Calculated properties

Formula	Space group	System	experiment	Method	Remark	Result
Y$_{3}$AlS$_{6}$	Cmc2$_{1}$	-	-	r²SCAN+rVV10	-	volume 23 Å³/atom
NdLu2Ni9	R-3m	-	-	DFT (r2SCAN)	-	energy of formation -0.4 eV/atom
Nb$_{3}$S$_{2}$	I4/mmm	(001) face	-	DFT (r2SCAN)	-	surface energy 0.1 J/m2
HfPd$_{4}$In$_{3}$	I4/mmm	-	-	DFT (r2SCAN)	-	volume 18 Å³/atom
YZnAsO	P4/nmm	-	band gap = 1.9 eV (optical)	DD-RSH-CAM with spin-orbit coupling	-	computed band gap 1.8 eV
LiLaBi$_{2}$	P4/nmm	-	-	r²SCAN+rVV10	-	volume 28 Å³/atom
FeSb$_{2}$	Pnnm	-	formation enthalpy = -15.1 kJ/mol (298 K)	r²SCAN+rVV10	-	energy of formation 0.1 eV/atom
LaTi$_{2}$Ir$_{2}$	I4/mmm	(112) face	-	the study of adsorption in the RPA (on RPBE's orbitals and structures)	-	energy of CO on one atom less that at its best other site, in the RPA 0.44 eV
Zr$_{2}$InN MAX phase	-	(0001) face	-	DFT (r2SCAN)	on the Zr side of (0001), with the saddle 2.11 eV below the gas	barrier to splitting gaseous N2 in r2SCAN 0.00 eV
CsBiSiS$_{4}$	P2$_{1}$/c	-	-	HSE06 with spin-orbit coupling	-	computed band gap 2.6 eV
HgGaSbTe	Pmn2$_{1}$	-	-	r²SCAN+rVV10	-	shear modulus 21 GPa; Young's modulus 54 GPa
SiTe	P-3m1	-	-	r²SCAN+rVV10	-	density 4.73 g/cm³; energy above competing phases 453 meV/atom; cohesive energy 3.29 eV/atom; states at Fermi level 0.56 per eV per atom
Nb$_{2}$WMo	Immm	-	-	revTPSS	-	energy of formation -0.1 eV/atom
TaRuP	Pnma	He$_{\mathrm{i}}$ center	-	DFT (r2SCAN)	-	binding energy of one added He atom -4.56 eV; volume that one added He atom takes up 6.6 Å³; change of the cell's net moment with one He atom added 0.00 μB
Ta$_{8}$Mo	I4/mmm	-	-	DFT (r2SCAN)	62% if the elements aren't told apart	share of the equilibrium shape on its main form of face 39 %
AlSb$_{2}$Se$_{2}$Br$_{4}$	P$\bar{1}$	-	-	r²SCAN+rVV10	-	net moment 0.0 μB/atom
CaCl$_{2}$	Pbca	-	-	a fit to the RPA's screening (on r²SCAN's bands)	-	inverse range of the screening 1.30 Å⁻¹
monoclinic LaNbO$_{4}$	-	-	band gap = 4.35 eV (monoclinic fergusonite, powder, UV-vis diffuse reflectance)	PBE0	-	computed band gap 6.2 eV
CuSnF$_{6}$	P$\bar{1}$	-	-	r²SCAN+rVV10	-	bulk modulus 38 GPa
MgAl$_{2}$SiN$_{4}$	Pc	-	-	DFT (r2SCAN)	-	energy of formation -1.5 eV/atom
Heusler ScCu$_{2}$In	-	-	-	DFT (r2SCAN)	-	net moment 0.0 μB/atom
MnPt$_{7}$N$_{16}$	R$\bar{3}$	-	-	DFT (r2SCAN)	-	bulk modulus 303 GPa
Pd4Cu5Al	P-1	-	-	r²SCAN+rVV10	-	energy of formation -0.3 eV/atom
AgZnAl$_{2}$	R$\bar{3}$m	(11$\bar{2}$0) face	-	DFT (r2SCAN)	-	surface energy 0.9 J/m2
Cs$_{12}$Au$_{6}$Sn	Im$\bar{3}$	-	-	DFT (r2SCAN)	-	net moment 0.0 μB/atom
Lu15ScV16O64	I-4m2	-	-	hybrid DFT (HSE06)	-	computed band gap with spin-orbit coupling 4.46 eV
Pr2Cu2Sn3	Cmcm	-	-	r²SCAN+rVV10	-	shear modulus 51 GPa; Young's modulus 127 GPa
LiCu$_{7}$Sb$_{8}$F$_{48}$	Fm$\bar{3}$m	-	-	DFT (r2SCAN)	-	bulk modulus 56 GPa
KIn5S7	P21/m	-	-	the study of doping limits (r²SCAN, against HSE06's band edges)	-	n-type doping limit below the conduction-band bottom 0.12 eV; p-type doping limit above the valence-band top 0.71 eV
dolomite (CaMg(CO$_{3}$)$_{2}$)	-	-	shear modulus = 45.72 GPa (trigonal, 298 K, Hill average from measured single-crystal stiffnesses, ultrasonic pulse), Young's modulus = 116.6 GPa (dolomite)	DFT (r2SCAN)	-	shear modulus 48 GPa; Young's modulus 123 GPa
Cu2Al2Se3S	C2	Cr on Al's site	-	r²SCAN, against HSE06's band edges	-	defect's donor level, below the conduction-band bottom 1.77 eV; defect's acceptor level, above the valence-band top 1.38 eV; defect's deepest level, from the nearer band edge 1.08 eV; peak of the defect's emission 1.26 eV; defect's classical barrier to capture 3.16 eV
SbS$_{2}$	C2/m	Ir$_{\mathrm{Sb}}$ center	-	the study of a defect (r²SCAN+rVV10, against HSE06's band edges)	-	defect's formation energy in mid-gap, under the growth that favours it 1.57 eV